{"formula": "WP", "sg": "No. 187", "case": "at 2.5 GPa", "xc": "PET-OMat-S (machine-learned potential)", "volume [Å^3/atom]": 14.4, "expt.": "WP (Pnma) at ambient pressure: volume = 14.39 Å³/atom (diffraction)"}